DFT results

Within CHGNet 0.3.0 (machine-learned potential), SrCaO₄ in I422 (ε = +3% along [001], all other strain components zero) is found to have a strain energy per atom of 6.456 meV atom⁻¹ and a uniaxial stress (+ tensile, − compressive) of 4.984 GPa. Within vdW-DF-cx, PdCo in C2/m ((100)-plane biaxial strain: +1%) is found to have a density of states within about 0.2 eV of the Fermi energy of 1.258 states/eV per atom, a mean Fermi speed of 2.541 10⁵ m/s, a spin polarization around the Fermi energy of -79.37 % and a largest on-site spin moment of 1.889 μB. Experiment gives unstrained PdCo (alloy, Fm-3m) an ordered moment of 2 μB (for Co, neutron diffuse scattering).